DFT results

Hf2ZnO5 (P6_3/mmc)
functional: r2SCAN meta-GGA
calculated band gap: 2.10 eV

Al2Ge (Imma)
functional: r2SCAN meta-GGA
calculated band gap: 0.00 eV

SbAsS3 (Pnma)
functional: G0W0 with spin-orbit coupling
calculated band gap: 1.91 eV
experiment: SbAsS3 (amorphous): optical gap = 1.87 eV (film, 298 K, indirect allowed Tauc fit, after 532 nm laser illumination, optical transmission)

NiZnLa2S5 (P4/ncc)
functional: r2SCAN+rVV10
calculated band gap: 1.30 eV

Au2Ti (Immm)
functional: r2SCAN meta-GGA
calculated band gap: 0.00 eV

Mg2O (Fm-3m)
functional: r2SCAN meta-GGA
calculated band gap: 0.00 eV

BaSb2Te4 (Pnma)
functional: HSEsol
calculated band gap: 0.76 eV

Mn2Mo2NbC (P4_12_12)
functional: r2SCAN meta-GGA
calculated band gap: 0.00 eV

Bi2B9S9 (P-3m1), without spin polarization
functional: r2SCAN+rVV10
calculated band gap: 0.37 eV

Si4C3NF (Pnma)
functional: r2SCAN meta-GGA
calculated band gap: 2.04 eV

Fe2CuTlSe2S2 (P2)
functional: HSE06 hybrid DFT
calculated band gap: 1.96 eV

Mo2AlN5 (P-1)
functional: r2SCAN meta-GGA
calculated band gap: 0.00 eV

Fe4Ge3O12 (P1)
functional: r2SCAN+U
calculated band gap: 1.94 eV

VTaGe2 (Immm)
functional: r2SCAN meta-GGA
calculated band gap: 0.00 eV

AlO4N (P6_3)
functional: r2SCAN+rVV10
calculated band gap: 4.35 eV

HfPb2O4 (Pbam)
functional: HSE06 hybrid DFT
calculated band gap: 3.00 eV

GaMnMg2LaP4 (Pnma)
functional: r2SCAN+rVV10
calculated band gap: 0.86 eV

SnZrS3 (Pnma)
functional: DD-r2SCANH with spin-orbit coupling
calculated band gap: 1.88 eV
experiment: band gap = 1.16 eV (powder, optical measurement)

Fe3CoCs3O8 (Cc)
functional: HSE06 hybrid DFT
calculated band gap: 2.81 eV

Cu2ZnGeS4 (P-42m)
functional: HSE06 hybrid DFT
calculated band gap: 1.00 eV
experiment: Cu2ZnGeS4 (orthorhombic, Pmn21): band gap = 2.0 eV

TiNiB6N6F6 (P312)
functional: HSE06 hybrid DFT
calculated band gap: 1.71 eV

Ga2GeSi2Te3 (R3m)
functional: HSE06 hybrid DFT
calculated band gap: 0.00 eV

MoNb2Ba2KO9 (P-3m1)
functional: r2SCAN meta-GGA
calculated band gap: 0.21 eV

K2Ge2Te3 (P2_13)
functional: HSE06 hybrid DFT
calculated band gap: 2.24 eV